DFT results

When tetragonal SnHfO4 [P-421m] (ε_[110] = -1.5%, uniaxial) is calculated with r2SCAN, the mean electron mass is 0.44 electron masses.

When tetragonal MoTi3Nb2N6 [P4/mmm] (using the HfTi3Nb2N6 cell parameters) is calculated with rev-vdW-DF2, the density of states within about 0.4 eV of the Fermi level is 0.550 states/eV per atom.

We ran MACE-MPA-0 (machine-learned potential) on Mg2CdZnTe4 [Pm] and found that its volume is 34 Å³ per atom.

We ran PBE+D3(BJ) on beta-indium monoselenide (under biaxial strain of -0.8% in the (0001) plane) (remark: without LO-TO splitting) and found that its top optical phonon is 226 cm⁻¹. Experiment gives unstrained InSe (P63/mmc) a highest zone-centre phonon of 227 cm⁻¹ (micro-Raman at room temperature).

When rhombohedral Hf5CN4 [R-3m] (under biaxial strain of +1.5% in the (0001) plane) is calculated with PBEsol, the density of states within about 0.2 eV of the Fermi level is 0.278 states/eV per atom, the energy relative to the unstrained cell is 8.204 meV/atom and the mean in-plane stress, positive in tension is 7.647 GPa.

When SiVP3 [Pnma] is calculated with PBE, the volume is 17 Å³ per atom.

We ran PBE on monoclinic ScInGa2O6 [Cm] (under biaxial strain of +1% in the (001) plane) and found that its mean electron mass is 0.30 electron masses.

We ran PBEsol on orthorhombic TlGaTi2S6 [Pmm2] (under biaxial strain of -0.8% in the (001) plane) (remark: doubtful) and found that its volume is 23 Å³ per atom.